Simulation summary

compound	space group	case	method	remark	result	experiment
KAg2SbS3	No. 2	geometry optimized with r2SCAN	HISS	-	computed least direct gap 2.97 eV	-
WB4	No. 194	-	PBE	-	lattice constant a 2.956 Å; lattice constant c 11.000 Å	-
TmIn3	Pm-3m	-	optB86b-vdW	-	lattice constant a 4.572 Å	a = 4.455 Å (diffraction)
Pb2Nb2O3(SeO3)4	No. 15	-	PBE	-	lattice constant a 26.996 Å; lattice constant b 7.216 Å; lattice constant c 7.842 Å	-
CsCl-type LuPd	-	-	LDA	-	volume 18.8 Å³/atom	volume 20.04 Å³/atom (diffraction)
CrB-type NbB	Cmcm	-	BLYP	-	longitudinal speed of sound 8.04 km/s; transverse speed of sound 4.87 km/s; Debye temperature 702 K	Debye temperature 566 K (0 K)
portlandite (Ca(OH)2)	-	-	rev-vdW-DF2	without LO-TO splitting	highest zone-center phonon 3632 cm-1	highest zone-centre phonon 3640 cm⁻¹ (portlandite, powder, FTIR transmittance in KBr pellet)
chiolite Na5Al3F14	-	-	r2SCAN	-	volume 11.4 Å³/atom	volume 11.63 Å³/atom (diffraction)
kyawthuite (BiSbO4)	-	-	r2SCAN0	without LO-TO splitting	highest zone-center phonon 835 cm-1	highest zone-centre phonon 783 cm⁻¹ (powder, Raman)
SmCrO3	No. 62	-	BEEF-vdW	-	lattice constant a 5.605 Å; lattice constant b 7.717 Å; lattice constant c 5.394 Å	a = 3.812 Å (perovskite, cubic or pseudocubic cell, on the paper's own axes)
Ba2ZnWO6	No. 225	geometry optimized with r2SCAN	an optimally tuned hybrid with spin-orbit coupling	-	computed least direct gap 5.01 eV	-
CaV2O6	No. 12	-	BLYP	it relaxed far from the starting structure	computed band gap 2.64 eV	-